First-principles data

Calculations on DyCuW2O8 (P-1) with r2SCAN meta-GGA yield an enthalpy of formation of -2.47 eV per atom.

With r2SCAN+D4, we obtain for WMoO6 (P4mm) an effective mass of electrons of 0.24 m_e.

Calculations on PtI2 (platinum(II) iodide) (C2/m) (temperature: 300, carriers: electrons, doping: 19) with strained cells' stresses (r2SCAN+rVV10) yield a longitudinal modulus used as AMSET input of 31 GPa.

With r2SCAN meta-GGA, we obtain for Li21Nb3Ga2Te4 (P4/nmm) (treated as non-magnetic) a mass per unit volume of 2.81 g/cm³, a cohesive energy of 2.74 eV per atom and a DOS at the Fermi level of 0.324 per eV per atom.

With r2SCAN meta-GGA, we obtain for Cr4AlB4 (Immm) an enthalpy of formation of -0.41 eV per atom.

With r2SCAN meta-GGA, we obtain for γ-molybdenum monocarbide (substrate: TiN(111)) an ε_misfit on TiN(111) (best simple lattice match) of 2.8 %, a misfit strain for the best symmetry-preserving match to TiN(111) of 2.8 %, an ε_misfit for the best simple lattice match to TiN(111) without symmetry breaking of 2.8 % and a minimum coincidence cell area A_min on TiN(111) for misfit up to 2% of 93 Å².

Calculations on SrSb3 (Pm-3m) with DFT (PBEsol) yield an enthalpy of formation of -0.46 eV per atom.

Calculations on RbAu3S2 (P-3m1) with r2SCAN+rVV10 yield a mean atomic volume of 26.4 A^3/atom.

Calculations on AgSe2 (Pa-3) with r2SCAN meta-GGA yield a net spin moment of 0.00 μB per atom.

Calculations on CaAu (Cmcm) with r2SCAN+rVV10 yield a calculated band gap of 0.00 eV.

Calculations on LiNb2O4H (R-3m) with r2SCAN meta-GGA yield an effective mass of electrons of 1.76 m_e.

With r2SCAN meta-GGA, we obtain for BaAg2O4 (I41/a) a mean atomic volume of 15.1 A^3/atom.

Calculations on CuAlSn2P4 (I-4) with HSE06 hybrid DFT yield a calculated minimum direct band gap of 1.52 eV and a calculated fundamental gap including spin–orbit effects of 1.47 eV.

Calculations on KSbS2 (C2/c) with r2SCAN+rVV10 yield a K0 of 21 GPa.

When Bi2Se3 (R-3m) is measured, the volume is 28.38 Å³/atom (diffraction). With r2SCAN+rVV10, we obtain for Bi2Se3 (bismuth selenide) (Immm) a mean atomic volume of 30.4 A^3/atom.

With r2SCAN+rVV10, we obtain for Cs3KHBr5 (P63/m) a calculated band gap of 5.12 eV.

With r2SCAN meta-GGA, we obtain for Ba2FeIO6 (Cm) a mass per unit volume of 6.28 g/cm³ and a cohesive energy of 4.54 eV per atom.

With a thermal average over PBEsol's bands (fitted to HSE06's, with spin-orbit coupling), we obtain for Cd2SbI (I-42d) (carriers: electrons) an electron conductivity effective mass (HSE06) of 0.122 m_e.

With r2SCAN meta-GGA, we obtain for BaGeTe2 (R-3m) an enthalpy of formation of -0.93 eV per atom.

With r2SCAN meta-GGA, we obtain for RbB5C (P4/nmm) a net spin moment of 0.00 μB per atom.

Calculations on Na6MgO4 (P63mc) with r2SCAN meta-GGA yield a net spin moment of 0.00 μB per atom.

Calculations on Ti6BP2 (P-62m) with r2SCAN meta-GGA yield a lowest plasma frequency ωp along any direction of 1.38 eV, a maximum plasma frequency over all directions of 3.40 eV, an rms Fermi velocity of 3.17 10⁵ m/s, a ρλ of 31.4 10⁻¹⁶ Ω m², a best-axis ρλ product of 14.4 10⁻¹⁶ Ω m² and a product of bulk resistivity and mean free path along the least favourable axis of 77.1 10⁻¹⁶ Ω m².

With r2SCAN meta-GGA, we obtain for AlPN2 (P-1) a calculated minimum direct band gap of 2.40 eV.

With r2SCAN meta-GGA, we obtain for Pb3As2 (R-3m) an enthalpy of formation of -0.12 eV per atom.

With r2SCAN+rVV10, we obtain for SnF3 (R-3) an enthalpy of formation of -2.61 eV per atom.

With a learned potential, on a structure that the potential relaxed and DFT didn't, we obtain for MgNi2B2 (I4/mmm) a MLIP-relaxed volume (no DFT relaxation) of 9.83 A^3/atom, an E_f (MLIP energy and geometry, not DFT-relaxed) of -0.229 eV per atom and a machine-learned force field energy above the hull of competing phases (MLFF-optimised geometry, not optimised by DFT) of 94 meV atom⁻¹.

With HSE06 hybrid DFT, we obtain for Ca2Al3O6 (I-43m) a calculated minimum direct band gap of 2.00 eV.

With r2SCAN meta-GGA, we obtain for TiNbSbO6 (P-1) an enthalpy of formation of -2.64 eV per atom.

Calculations on WO2Br2 (tungsten dioxydibromide) (Cc) with HSE06 hybrid DFT yield a calculated minimum direct band gap of 2.01 eV.

Experimentally, RbScS2 (R-3m) has a volume of 23.98 Å³/atom (293 K, diffraction). With r2SCAN meta-GGA, we obtain for RbScS2 (R-3m) a mean atomic volume of 24.4 A^3/atom.

With DD-r2SCANH with spin-orbit coupling, we obtain for TlAgTe (Pnma) an excess of the smallest direct bandgap over the fundamental bandgap at the DD-r2SCANH level of 0.11 eV.

Calculations on beta-arsenic telluride (R-3m) with r2SCAN+D4 yield a net spin moment of 0.00 μB per atom.